Computed values

We ran HSE06+D3 on monoclinic C4H8N2O3 (P21, #4) (pressurized to 1 GPa) and found that its lattice constant a is 5.001 Å, its lattice constant b is 6.517 Å, its lattice constant c is 7.955 Å, its density is 1.694 g/cm³, its mean distance to the nearest neighbour is 1.112 Å and its shortest distance from O to its first shell of neighbours is 1.245 Å. As measured, C4H8N2O3 (P21) has a = 5.062, b = 6.7, c = 8.054 Å (single crystal, 90 K, single-crystal X-ray diffraction, on the paper's own axes).
When monoclinic AlIn4N3P2 (Cm, #8) is calculated with r²SCAN, the lattice constant a is 12.26 Å, the lattice constant b is 3.685 Å, the lattice constant c is 9.200 Å, the density is 5.520 g/cm³, the mean distance to the nearest neighbour is 2.153 Å and the β of the conventional cell is 121.3 °.
When orthorhombic RuSb (Pnma, #62) (+0.8% biaxial strain parallel to (010)) is calculated with r²SCAN, the lattice constant a is 5.923 Å, the lattice constant b is 3.771 Å, the lattice constant c is 6.645 Å, the density is 9.971 g/cm³, the mean distance to the nearest neighbour is 2.624 Å and the shortest distance from Sb to its first shell of neighbours is 2.624 Å. Measurements on RuSb (Pnma) find a = 5.961, b = 3.702, c = 6.58 Å (diffraction, on the paper's own axes).
When tetragonal SnGaYSi (P4/mmm, #123) (+2% biaxial strain parallel to (110)) is calculated with r²SCAN, the lattice constant a is 4.332 Å, the lattice constant c is 9.280 Å, the density is 5.826 g/cm³, the mean distance to the nearest neighbour is 2.897 Å, the shortest distance from Sn to its first shell of neighbours is 3.016 Å and the longest distance from Sn to its first shell of neighbours is 3.598 Å.
When monoclinic Sn3Pb4S6Se (Cm, #8) is calculated with GGA-PBEsol, the lattice constant a is 13.76 Å, the lattice constant b is 4.144 Å, the lattice constant c is 12.44 Å, the density is 6.851 g/cm³, the mean distance to the nearest neighbour is 2.867 Å and the β of the conventional cell is 95.89 °.
We ran GGA-PBEsol on monoclinic Ni3Pt5Fe2 (C2/m, #12) and found that its lattice constant a is 8.419 Å, its lattice constant b is 3.668 Å, its lattice constant c is 8.492 Å, its density is 16.00 g/cm³, its mean distance to the nearest neighbour is 2.593 Å and its β of the conventional cell is 90.47 °.
When orthorhombic Pt2Co3Fe3 (Fmmm, #69) (-2.25% biaxial strain parallel to (010)) is calculated with GGA-PBEsol, the lattice constant a is 7.090 Å, the lattice constant b is 7.484 Å, the lattice constant c is 7.127 Å, the density is 12.90 g/cm³, the mean distance to the nearest neighbour is 2.513 Å and the shortest distance from Fe to its first shell of neighbours is 2.513 Å.
When RePd5 (Cmmm) (+2.4% biaxial strain in the (001) plane) is calculated with r²SCAN, the lattice constant a is 3.992 Å, the lattice constant b is 11.95 Å, the lattice constant c is 3.783 Å, the density is 13.22 g/cm³, the mean distance to the nearest neighbour is 2.691 Å and the shortest distance from Pd to its first shell of neighbours is 2.680 Å.
When Ni4SnSb (P4mm) is calculated with r²SCAN, the lattice constant a is 3.746 Å, the lattice constant c is 6.072 Å, the density is 9.261 g/cm³, the mean distance to the nearest neighbour is 2.520 Å, the shortest distance from Ni to its first shell of neighbours is 2.497 Å and the longest distance from Ni to its first shell of neighbours is 2.656 Å.
When hexagonal FeMnGe (P63/mmc, #194) (pressurized to 9 GPa) is calculated with GGA-PBEsol, the lattice constant a is 3.996 Å, the lattice constant c is 4.874 Å, the density is 9.037 g/cm³, the mean distance to the nearest neighbour is 2.350 Å, the shortest distance from Fe to its first shell of neighbours is 2.307 Å and the longest distance from Fe to its first shell of neighbours is 2.609 Å. In the lab, FeMnGe (MnGeNi type, hexagonal, P63/mmc) at ambient pressure shows a = 4.104, c = 5.223 Å.
We ran GGA-PBEsol on triclinic PtCrF6 (P-1, #2) (spin-paired calculation) and found that its lattice constant a is 4.833 Å, its lattice constant b is 5.429 Å, its lattice constant c is 5.204 Å, its density is 5.321 g/cm³ and its mean distance to the nearest neighbour is 1.840 Å.
We ran GGA-PBEsol on orthorhombic PtZr2Si2 (Immm, #71) and found that its lattice constant a is 3.787 Å, its lattice constant b is 5.357 Å, its lattice constant c is 8.196 Å, its density is 8.662 g/cm³ and its mean distance to the nearest neighbour is 2.540 Å.
When RbAu2PSe4 (I222) (+2.25% biaxial strain in the (001) plane) is calculated with HSE, the lattice constant a is 6.582 Å, the lattice constant b is 8.718 Å, the lattice constant c is 8.875 Å, the density is 5.389 g/cm³, the mean distance to the nearest neighbour is 2.465 Å and the shortest distance from Se to its first shell of neighbours is 2.239 Å.
We ran HSE on hexagonal lithium aluminium oxide (P63/mmc, #194) and found that its lattice constant a is 2.862 Å, its lattice constant c is 10.90 Å, its density is 2.831 g/cm³, its mean distance to the nearest neighbour is 1.791 Å, its shortest distance from O to its first shell of neighbours is 1.747 Å and its longest distance from O to its first shell of neighbours is 1.920 Å. Experiment gives LiAlO2 (γ-NaAlO2 type, P41212) a density of 2.56 g/cm³.
When orthorhombic Cu2SrO3 (Pmmn, #59) (under uniaxial strain of -3% in the [001] direction) is calculated with GGA-PBEsol, the lattice constant a is 3.928 Å, the lattice constant b is 11.48 Å, the lattice constant c is 3.395 Å, the density is 5.701 g/cm³, the mean distance to the nearest neighbour is 2.003 Å and the shortest distance from Cu to its first shell of neighbours is 1.883 Å.
We ran r²SCAN on monoclinic HgAg2SiSe2Te2 (Pm, #6) (under uniaxial strain of -2.4% in the [001] direction) and found that its lattice constant a is 7.410 Å, its lattice constant b is 8.746 Å, its lattice constant c is 7.362 Å, its density is 6.284 g/cm³, its mean distance to the nearest neighbour is 2.493 Å and its shortest distance from Si to its first shell of neighbours is 2.282 Å.